Computed values

1. Nb3Ir4In2Sb3 [P-43m]: r2SCAN+rVV10 magnetic moment per atom 0.00 Bohr magnetons per atom
2. Zr5Ti4 [P6/mmm]: r2SCAN, from the Fermi surface average plasma frequency 2.59 eV
3. YBiZrO5 [R3m]: HSE06 with spin-orbit coupling HSE06 lowest direct band gap minus fundamental band gap, both including spin–orbit coupling 0.02 eV, valence-band-edge valley splitting calculated with HSE06 20 meV, HSE06 Rashba fraction of the CBM spin texture 100 %
4. KW3S3 [P63/m]: r2SCAN photon-energy span of the optically clear window above the lowest-lying plasmon mode 1.39 eV, hyperbolic bandwidth 0.61 eV, CIELAB chroma C*ab 7, L* 63, colour coordinate a* 2, CIE 1976 colour parameter b* -7
5. LaSc2AlTe6 [Cmc21]: HSE06 ΔHf -1.27 eV per atom
6. PaB12 [Fm-3m]: r2SCAN volume 8.1 A^3/atom
7. (NH4)3RbGe4Br12 [P1]: r2SCAN+rVV10 ΔHf -0.69 eV per atom
8. CaMoO4 [I41/amd]: HSE06 computed E_gap 5.43 eV; vs measured: CaMoO4 (I41/a): band gap 4.76 eV (single crystal, optical absorption edge)
9. zinc-blende AlN: r2SCAN, from the elastic constants vL (polycrystal) 10.89 km s⁻¹, transverse elastic wave velocity vt of the polycrystalline material 6.37 km s⁻¹, ΘD (elastic) 943 K; vs measured: AlN (P63mc): longitudinal speed of sound 10400 m/s (single crystal, thickness extensional mode), transverse speed of sound 6.27 km/s (ceramic, hot pressed, 1% porosity); AlN (hexagonal, P63mc): Debye temperature 950 K (from elastic constants, from polycrystalline elastic constants)
10. LiMg4Pd4GeSb3 [R3m]: r2SCAN+rVV10, for the best-conducting or the mean polarisation lowest plasmon resonance energy (max-conductivity or avg. polarization) 2.11 eV
11. Si3C2S2 [P-4m2]: r2SCAN+D4 bulk elastic modulus 62 GPa
12. SbTe3 [Im-3m]: r2SCAN+rVV10 ωp,a 9.39 eV, unscreened plasma frequency along b 9.39 eV, ωp,c 9.39 eV, ħω_p (largest principal component) 9.39 eV